Computed values

| formula | space group | case | experiment | theory | remark | result |
|---|---|---|---|---|---|---|
| YInSc4Al4N10 | P-1 | - | - | GGA-PBE | - | reciprocal of the direction-averaged inverse hole effective mass 0.419 m₀; enthalpy of mixing ΔH_mix from the C2/m end members YSc2Al2N5 and InSc2Al2N5 -2.262 meV/atom |
| MgSn2O4 | Imma | neutral Sn_Mg, 28-atom cell, from the pure elements | - | r²SCAN | doubtful: it includes the strain energy of another functional's geometry | E_f 4.16 eV |
| TiCo | P4/mmm | - | TiCo (Pm-3m): Debye temperature = 400 K (from elastic constants, quoted from Siethoff) | GGA-PBE | - | polycrystalline longitudinal sound velocity 6.211 km s⁻¹; aggregate shear-wave velocity VS 3.208 km s⁻¹; ΘD (elastic) 451.9 K |
| Ta6C2N | P312 | B_C (site 1 of 2), 1 in 6 | - | r²SCAN | - | electronic DOS in a window of about ±0.4 eV centered on the Fermi energy 0.324 states/eV per atom |
| Mg6S3SeTe2 | Pmm2 | neutral V_Mg (site 5 of 6), 24-atom cell | - | PBEsol+D3(BJ) | doubtful: the moment doesn't fit the electron count, so bands are partly filled on this k-mesh | calculated widest DOS gap near the Fermi level EF 2.027 eV; calculated energy gap between occupied and unoccupied states 0.000 eV |
| NbMoSe2Te2 | P3m1 | vanadium on the Mo site, 1 in 4 | - | rev-vdW-DF2 | doubtful | electronic DOS in a window of about ±0.4 eV centered on the Fermi energy 0.594 states/eV per atom |
| Al2InGa2P3As2 | Cm | - | - | r²SCAN | doubtful: it includes the strain energy of another functional's geometry | formation enthalpy -0.53 eV atom⁻¹ |
| SnPt2Se6 | R-3 | neutral Sn-on-Se antisite, 36-atom cell, from the pure elements | - | optB88-vdW | doubtful: it includes the strain energy of another functional's geometry | E_f 0.84 eV |